Simulation summary

| Compound | Symmetry | Case | Theory | Remark | Atomic volume [Å³/atom] | measured |
|---|---|---|---|---|---|---|
| CSi11 | C222 | - | PBEsol | - | 14 | - |
| Sn4S5Se3 | Cm | at 4 GPa | PBE+D3(BJ) | - | 22 | - |
| ordered In0.5Ga1.5O3 | Cm, #8 | under 1.5 GPa pressure | MACE-MPA-0 (machine-learned potential) | - | 12 | - |
| Ni3Cu4 | I4/mmm, #139 | - | PBEsol | - | 11 | - |
| CsCl-type RuSi | Pm-3m, #221 | - | r2SCAN | - | 12 | - |
| t-HfO2 | - | ε_biax = -3% in the (001) plane | PBEsol | - | 10 | unstrained HfO2 (P21/c): volume 11.53 Å³/atom (diffraction) |
| 3C-AlN | - | uniaxial strain ε = +1.6% along [111] | PBEsol | - | 11 | unstrained AlN (P63mc): volume 10.43 Å³/atom (diffraction) |
| TaMoC2 | R-3m | at 9 GPa | PBE | - | 11 | - |
| 3R-MoS2 | R3m | -3% biaxial strain in the (0001) plane | PBE+D3(BJ) | - | 16 | unstrained MoS2 (R3m): volume 17.68 Å³/atom (diffraction) |
| ordered Sc0.5Ga0.5N | P4/mmm, #123 | - | PBE | - | 11 | - |
| ordered Ge0.25Si0.75O2 | C2/m, #12 | - | SevenNet-0+D3(BJ) (machine-learned potential) | - | 8 | - |
| Hf2AlTiC4 | Pmmm, #47 | uniaxial strain ε = -0.5% along [100] | PET-OMAD-S (machine-learned potential) | - | 11 | - |
| GaAlNP | P3m1, #156 | ε_biax = -1% in the (10-10) plane | PBEsol | - | 15 | - |
| In | R-3m, #166 | - | PBE | - | 28 | In (I4/mmm): volume 26.02 Å³/atom (diffraction) |
| Si2CGe | P3m1, #156 | ε_biax = +2% in the (10-10) plane | GFN1-xTB (tight binding) | - | 17 | - |
| WO2F2 | Pmc2_1, #26 | ε_biax = +1% in the (100) plane | LDA | - | 18 | - |
| Cd7S6Se | R3m | -1% biaxial strain in the (0001) plane | PW91 | - | 27 | - |
| rock salt ZrC | Fm-3m, #225 | - | PBEsol | - | 13 | volume 12.98 Å³/atom (298 K, diffraction) |
| Ga5InP6 | P3m1, #156 | - | PBEsol | - | 21 | - |
| rutile WO2 | P42/mnm | -3% biaxial strain in the (110) plane | PBEsol | - | 10 | unstrained WO2 (P21/c): volume 11.09 Å³/atom (diffraction) |
| Nb4CNS2 | P-3m1, #164 | - | PET-OMAD-S (machine-learned potential) | - | 13 | - |
| HfZrCN | P2/m | P2/m order with 25% unlike pairs | PW91 | - | 12 | - |
| SnSi2C3 | I-4m2, #119 | ε_biax = +2.4% in the (001) plane | SCAN | - | 12 | - |
| BiFeO3 | R3c | - | PBEsol | not the ground state | 12 | volume 12.47 Å³/atom (295 K, diffraction) |